Simulation summary

Calculations on ordered Sc<sub>0.5</sub>In<sub>0.5</sub>N in P3m1 with DFT-PBEsol yield a low-frequency dielectric constant of 13.0.
With DFT-PBEsol, we obtain for MgO in Fm-3m a low-frequency dielectric constant of 10.0. In experiments on it, the static permittivity is 9.8 (periclase).
With DFT-PBEsol, we obtain for C2 Hf1 Si1 in P3m1 a low-frequency dielectric constant of 18.0.
With DFT-PBEsol, we obtain for As1 Br1 Sr2 in R-3m a low-frequency dielectric constant of 13.1.
Calculations on α-CsCl in Pm-3m (at 6 GPa) with DFT-PBEsol yield a low-frequency dielectric constant of 5.9. In experiments on CsCl (Pm-3m) at ambient pressure, the static permittivity is 7.2.
Calculations on ScGa2AlN4 in P-42m with DFT-PBEsol yield a low-frequency dielectric constant of 10.9.
With DFT-PBEsol, we obtain for zinc-blende LiI in F-43m a low-frequency dielectric constant of 5.0. Experimentally, LiI (Fm-3m) has a static permittivity of 16.85.
With DFT-PBEsol, we obtain for Al1 P1 Se4 in I-4 a low-frequency dielectric constant of 10.0.